DFT results

| formula | symmetry | system | functional | remark | result | measured |
|---|---|---|---|---|---|---|
| MgScO(BO3) | Pnma | gap: G0W0, wavelength: 589, thickness: 500 | r2SCAN with independent particles and G0W0's gap, where absorption reaches 1 per μm | - | photon energy at α = 1 × 10⁴ cm⁻¹ 7.91 eV | - |
| Cd3TeSe2(11-21) | P3m1 | - | r2SCAN+rVV10 | - | surface energy γ 0.45 J/m² | - |
| Li2ZnMnF6 | R3 | temperature: 300 | Boltzmann equation in r2SCAN | - | average phonon linewidth-to-frequency ratio at room temperature from the Boltzmann transport equation with r2SCAN 5.63 %; ratio of coherence conductivity κc to total lattice thermal conductivity κL at room temperature (BTE with the r2SCAN functional) 21.94 % | - |
| Ca4Ni2RuC5 | C2 | spin-orbit: if heavy | DFT (r2SCAN) | - | phonon-limited resistivity along the most conductive direction at room temperature 31.76 μΩ-cm; resistivity anisotropy ρ_max/ρ_min 86.26; phonon-limited resistivity at 77 K from the Ziman formula (r2SCAN, including any spin-orbit correction) 12.05 μΩ-cm; relative increase in electron-phonon resistivity with temperature at room temperature in r²SCAN (spin-orbit correction included, if any) 0.397 % per K; electron Drude lifetime τD at room temperature from r2SCAN, with spin–orbit correction if any 17.5 fs; unscreened free-carrier plasma energy (r2SCAN meta-GGA, any SOC correction included) 1.83 eV | - |
| Cu7Ag | Fm-3m | - | r2SCAN, with independent particles | - | optical constant k of the film at 248 nm 2.20; film refractive index at 248 nm 1.46 | - |
| tungstenite (WS2) | P63/mmc | - | r2SCAN+rVV10 | - | ρ 7.58 g/cc; decomposition energy (negative if stable) -919 meV per atom; cohesive energy of the solid 5.75 eV atom⁻¹ | density = 7.5 g/cm³ (C7), cohesive energy = 5.78 eV per atom |
| SbSe2 | C2/m | - | a fit to the RPA's screening (on r2SCAN's bands) | - | screening wavenumber 1.17 Å⁻¹ | - |
| NaBi5Ta4O18 | Cm | - | DFT (r2SCAN) | - | incompressibility 76 GPa | - |
| Zr2Ir3Si5 | Ibam | - | DFT (r2SCAN) | - | cell volume per atom 15.7 Å^3/atom | - |
| PdZnIn | Pnma | start: r²SCAN | G0W0@r2SCAN | - | G0W0 electron lifetime at 2 eV 16.0 fs; electron inelastic mean free path λ at 2 eV in the G0W0 approximation 15.1 nm; hot-hole lifetime at 2 eV (G0W0) 13.9 fs; inelastic mean free path (IMFP) of 2 eV holes from G₀W₀ 7.4 nm; electron inelastic mean free path λ at 5 eV in the G0W0 approximation 3.3 nm | - |
| paraelectric LiNbO3 | - | - | B3LYP | without LO-TO splitting | highest phonon wavenumber at q = 0 (without LO–TO splitting) 881 cm-1 | LiNbO3 (R-3): highest zone-centre phonon = 738 cm⁻¹ (powder, Raman scattering) |
| SrNi2Ir3 | P6/mmm | - | DFT (r2SCAN) | - | Ep,mid/Ep,max of the three principal plasma energies 1; solar absorptivity of a planar surface 29 %; luminous transmittance in daylight (10 nm film) 14 %; negative of the ratio of the real to the imaginary part of the permittivity at 633 nm 0.28; 633 nm reflectivity 65 %; polarization contrast in reflectance at 633 nm 2 points | - |